Computed values

Calculations on orthorhombic BaGe6 (#63) with vdW-DF2 (remark: doubtful: it includes the strain energy of another functional's geometry) yield an enthalpy of formation of -0.10 eV/atom.

With r²SCAN, we obtain for CaIn2SiO6 (Cc) (at 2 GPa) an electron band mass of 0.37 mₑ.

Calculations on tetragonal Y3Fe2B2N3 (#139) (NSP calculation) with optB86b-vdW yield a density of states within about 0.2 eV of the Fermi energy of 0.530 states/eV per atom.

With GGA-PBEsol, we obtain for Bi6GeTe3Se2 (C2/m) a lowest q = 0 optical phonon frequency ν_opt (minus sign if imaginary) of 27.90 cm⁻¹.

With PET-OMat-S (machine-learned potential), we obtain for orthorhombic Ta3W3Mo2 (#71) (uniaxial strain ε = +1.2% along [001]) an E(ε) − E(0) of 1.643 meV atom⁻¹ and an axial stress under uniaxial loading (tensile positive) of 2.641 GPa.

With MACE-MPA-0 (machine-learned potential), we obtain for D03 Fe3Ge (+2% biaxial (110) strain at constant perpendicular cell length) an E(ε) − E(0) of 12.11 meV atom⁻¹ and an average in-plane stress (tensile positive) of 7.638 GPa.

As measured, MnRhCoGe (F-43m) has a = 5.89 Å (LiMgPdSn-type (Y-type) cubic Heusler, 300 K, powder XRD). With r²SCAN, we obtain for MnRhCoGe (F-43m) a unit-cell edge length a of 5.894 Å, a theoretical density of 9.390 g/cm³ and an average nearest-neighbor distance ⟨dNN⟩ of 2.552 Å.

Calculations on rhombohedral AuAgPd2In (#160) with HSE (remark: doubtful: it includes the strain energy of another functional's geometry) yield an enthalpy of formation of -0.16 eV/atom.

Calculations on cubic Y3Tl (#221) with GGA-PBEsol (remark: without LO-TO splitting) yield an ω_max(Γ) of 174 cm⁻¹.

Calculations on tetragonal BaLa2CuS5 (#140) with PET-OMat-S (machine-learned potential) yield a bulk modulus B of 58 GPa.

Calculations on tetragonal Ni6CuAgGa4 (#139) with r2SCAN+rVV10 yield a density of states within about 0.4 eV of the Fermi energy of 0.480 states/eV per atom.

With HSE06+D3(BJ), we obtain for monoclinic C16H10ZnN4S4 (#5) ((010) biaxial strain, ε = +2%) (remark: doubtful: the result may have an error that comes from the set-up or the analysis) an electron band mass of 2.62 mₑ.

Calculations on tetragonal Mg3SeTe2 (#119) with LDA yield a VRH shear modulus G of 13.43 GPa, an isotropic Young's modulus in the Voigt–Reuss–Hill (VRH) scheme of 36.57 GPa, an elastic stiffness coefficient c11 of 67.69 GPa, an elastic stiffness coefficient c12 of 28.17 GPa and an elastic stiffness coefficient c13 of 38.16 GPa.

With r2SCAN-L, we obtain for tetragonal W2RuCo (#123) a density of states within about 0.2 eV of the Fermi energy of 0.826 states/eV per atom and an average vF of 4.902 10⁵ m/s.

Calculations on tetragonal Ti2RuSi2 (#127) (uniaxial strain ε = -2.4% along [100]) with PET-OMAD-S (machine-learned potential) yield an average volume per atom of 14.2 Å3/atom.

With rev-vdW-DF2, we obtain for HfTi2Te6 (P-31m) (+2.4% biaxial strain in the (0001) plane, other dimensions held) (remark: doubtful: the average over energy may be far from the value at the Fermi level itself, and can even change the other way) a density of states within about 0.2 eV of the Fermi energy of 0.501 states/eV per atom.